Task: estimate the PBEsol result for wurtzite gallium arsenide (P6₃mc) (-1.5% (112̄0) biaxial strain).
Answer: calculated energy gap 0.50 eV
When unstrained GaAs (sphalerite, F-43m) is measured, the band gap is 1.43 eV (at Γ).

Q: What does HSE12 give for rhombohedral antimony (-0.5% (112̄0) biaxial strain)?
A: The calculated energy gap is 0.00 eV.
When unstrained Sb (amorphous) is measured, the band gap is 0.1 eV.

Task: estimate the HSE06 result for Na₃SeF (Pm3̄m).
Answer: calculated energy gap 3.17 eV

Q: What does PBEsol give for Ca₄PBiBr₂ (P2/m)?
A: The calculated energy gap is 0.60 eV.

Q: What does HSE06 give for Al₃Ga₅Sb₈ (R3m)?
A: The calculated energy gap is 1.04 eV.

Task: estimate the HSE06 result for RhCaF₆ (R3̄) (remark: doubtful: it relaxed to a cell whose proportions differ from the given one's by over 8%).
Answer: calculated energy gap 2.24 eV

Q: What does HSE06 give for AlNiPdBa (R3m)?
A: The calculated energy gap is 0.00 eV.

Task: estimate the TASK result for MgCd2P2 (P-3m1).
Answer: calculated energy gap 1.43 eV

Task: estimate the DD-RSH-CAM result for barium aluminate (BaAl₂O₄) (Ama2) (biaxially strained by +2% in the (001) plane, cell otherwise fixed).
Answer: calculated energy gap 7.67 eV
In the lab, BaAl2O4 (P63) shows an optical gap of 6.5 eV (roughly, at 10 K, by ultraviolet excitation spectroscopy, on a powder).

Task: estimate the rVV10 result for AgAuS (P21/m).
Answer: calculated energy gap 0.54 eV

Q: What does HSE12 give for rock-salt tin arsenide (Fm3̄m)?
A: The calculated energy gap is 0.00 eV.

Task: estimate the PBEsol0 result for Pb3MgGeTe5 (R3m).
Answer: calculated energy gap 1.40 eV